Compound & Symmetry & System & Theory & Remark & Result & experimental value \\
\hline
vacancy-ordered double perovskite rubidium hexachlorotellurate & - & neutral missing Cl atom (VCl), 36 atoms per supercell, pure elements as reference & PBE & - & E$_{f}$ 1.83 eV & - \\
ordered AlP$_{0.5}$As$_{0.5}$(11-20) surface & P3m1 & 6.0-Å-thick slab & SevenNet-l3i5 (machine-learned potential) & - & γ$_{surf}$ 0.77 J/m^2 & - \\
InAgAu$_{3}$ & P3m1 & neutral missing Ag atom (VAg), 30 atoms per supercell, pure elements as reference & PET-OMAD-S (machine-learned potential) & - & E$_{f}$ 0.73 eV & - \\
ZnSnS$_{2}$ & R3m & two-dimensional (2D) nanosheet, 1 layer thick & LDA & - & hole eff. mass (directional harmonic avg.) 1.945 m_0 & - \\
Fe3Ni2 & C2/m & - & PBE & - & net spin moment 1.82 Bohr magnetons per atom & Fe0.6Ni0.4 (alloy, Fm-3m): saturation moment per atom 1.673 μB (5 K, SQUID magnetometry) \\
Cd$_{3}$Sc(0001) surface & P6$_{3}$/mmc & 9.6-Å-thick slab & optB86b-vdW & doubtful & density of states N(E) averaged over approximately E$_{F}$ ± 0.2 eV 0.706 states/eV per atom & - \\
AlGaInAs$_{3}$ & P3m1 & - & PBEsol & - & lattice parameter along the a axis 4.109 angstrom; cell length c 10.08 angstrom & - \\
Mg2Zn3O5 & Cm & Ag substituting for Zn (site 3 of 3), 1 in 9 & PBEsol+U & - & cell spin magnetic moment 1 μ_B; maximum local spin moment 0.297 μ_B & - \\
InP (indium(III) phosphide) & - & (1 1 0) surface plane, 8.3-Å-thick slab & LDA & - & CBM depth below vacuum 4.23 eV & electron affinity 4.4 eV ((110) face, derived from the photoelectric threshold) \\
ZnSnO$_{3}$ (zinc metastannate) & C2/m & (1 0 0) surface plane, 10.4-Å-thick slab & MS2 & doubtful: it includes the strain energy of another functional's geometry & γ$_{surf}$ 0.91 J/m^2 & - \\
AlIn$_{2}$P$_{3}$(0 1 0) surface & Cc & 7.0-Å-thick slab & PBEsol & - & CBM depth below vacuum 3.89 eV & - \\
zinc-blende ZnS(1 1 0) surface & F-43m & 3.9-Å-thick slab & LAK & doubtful: it includes the strain energy of another functional's geometry & γ$_{surf}$ 0.46 J/m^2 & - \\
NbW & Cmmm & (100) surface, 9.7 Å film & PBE & - & γ$_{surf}$ 3.33 J/m^2 & - \\
LiMgH3 & R3c & neutral Mg vacancy, 70-atom cell, from the pure elements & PET-OMat-S (machine-learned potential) & - & E$_{f}$ 4.06 eV & - \\
Nb2As3P & Cm & (010) surface, 6.7 Å film & rev-vdW-DF2 & - & calculated band-gap energy 0.00 eV & - \\
ordered CdI$_{1.5}$Cl$_{0.5}$ & R-3m & two-dimensional (2D) nanosheet, 2 layers thick & PBEsol+D3 & - & CBM depth below vacuum 4.04 eV & - \\
InSc$_{2}$YN$_{4}$ & I-4m2 & S at the N position (SN) (next to 1 In, 3 Sc and 2 Y), 1-in-16 replacement & PBE & - & lattice parameter along the a axis 4.736 angstrom; cell length c 9.419 angstrom; average distance from the dopant site to its 6 nearest neighbors 2.516 angstrom; lattice volume change on a per-atom basis 3.524 % & - \\
TiGeSi(1 1 0) surface & Fdd2 & 8.5-Å-thick slab & PBEsol & - & γ$_{surf}$ 1.78 J/m^2 & - \\
InAlN2 & P3m1 & - & r2SCANh & - & calculated band-gap energy 2.02 eV & Al0.5In0.5N (alloy, wurtzite, P63mc): optical gap 2.56 eV (film, sputtered on sapphire, degenerate n-type 10^20-10^21 cm-3, Burstein-Moss shifted) \\
TaWSe4 & Cm & sheet, 2 layers & r2SCAN+rVV10 & - & work function Φ 5.54 eV & - \\
ordered PtGe$_{0.5}$Si$_{0.5}$ & Pmn2$_{1}$ & - & SCAN & - & density of states N(E) averaged over approximately E$_{F}$ ± 0.4 eV 0.240 states/eV per atom & - \\
ordered Sn$_{0.125}$Ge$_{0.625}$Si$_{0.25}$ & P3m1 & P at the Si position (PSi) (site 2 of 2), 1-in-8 replacement & LDA & - & density of states N(E) averaged over approximately E$_{F}$ ± 0.4 eV 0.133 states/eV per atom & - \\
Ti$_{2}$CS & P6$_{3}$/mmc & - & r2SCAN & - & lattice parameter along the a axis 3.205 angstrom; cell length c 11.24 angstrom & a = 3.21, c = 11.2 Å (hexagonal) \\
Cd$_{2}$PCl(11-20) surface & P3m1 & 6.5-Å-thick slab & PBEsol & - & E$_{vac}$ − E$_{VBM}$ 5.43 eV & - \\
modderite (cobalt arsenide) & - & (0 1 0) surface plane, 7.0-Å-thick slab & r2SCAN+rVV10 & doubtful: it includes the strain energy of another functional's geometry & γ$_{surf}$ 1.58 J/m^2 & - \\
ordered Ga$_{0.5}$Al$_{0.5}$N(1 0 0) surface & Pmn2$_{1}$ & 4.7-Å-thick slab & PET-OMat-S (machine-learned potential) & - & γ$_{surf}$ 2.02 J/m^2 & - \\
NiFe$_{2}$O$_{3}$(0 0 1) surface & I4/mmm & 19.5-Å-thick slab & PBE & doubtful & density of states N(E) averaged over approximately E$_{F}$ ± 0.2 eV 0.659 states/eV per atom; DOS spin polarization near E$_{F}$ -75.71 %; maximum local spin moment 3.432 μ_B & - \\
Ti3AlC & Pm-3m & - & r2SCAN & - & lattice parameter along the a axis 4.170 angstrom & a = 4.156 Å (perovskite) \\
GeSi3 & P21/m & - & GFN1-xTB (tight binding) & - & calculated largest gap near E$_{F}$ 0.231 eV; calculated electronic gap between occupied and empty levels 0.231 eV & - \\
ordered Ge$_{0.5}$Si$_{0.5}$O$_{2}$ & P2$_{1}$/c & neutral missing Ge atom (VGe), 36 atoms per supercell, pure elements as reference & SevenNet-0+D3(BJ) (machine-learned potential) & - & E$_{f}$ 12.02 eV & - \\
Ga$_{3}$PAs$_{2}$(11-20) surface & P3m1 & 7.9-Å-thick slab & PBEsol & - & CBM depth below vacuum 4.11 eV & - \\
InY$_{3}$P$_{2}$N$_{2}$ & P4/mmm & - & SevenNet-0 (machine-learned potential) & - & incompressibility 107 GPa & - \\